Simulation summary

Crystal	Symmetry	Functional	Cell volume per atom [A^3/atom]	measured
CrOCl	Pmmn	rVV10	15.9	-
tetragonal Mn2Sb	P4/nmm	vdW-DF-cx	15.7	volume 18.17 Å³/atom (diffraction)
W2YbLiO8	P2/c	PBE0	12.1	volume 11.82 Å³/atom (diffraction)
LuNi	Pnma	HSE06	18.6	-
triclinic MoZnO4	-	revPBE	15.8	volume 14.27 Å³/atom (diffraction)
Mn3B4	Immm	PBEsol	7.7	volume 8.24 Å³/atom (diffraction)
H4B2O4	P2_1/c	LDA	7.9	volume 8.98 Å³/atom (273 K, diffraction)
InSb2Se4Br	C2/m	PBE	29.6	volume 27.35 Å³/atom (293 K, diffraction)
Lu5Ge3	P63/mcm	r2SCAN0	23.0	-
C15 Fe2Zr	Fd-3m	HSE06+D3	15.0	volume 14.83 Å³/atom (diffraction)
Sn2BaS5	Pccn	vdW-DF3-opt2	25.2	volume 25.21 Å³/atom (293 K, diffraction)
C15 HfV2	Fd-3m	PBE0	17.4	volume 16.54 Å³/atom (diffraction)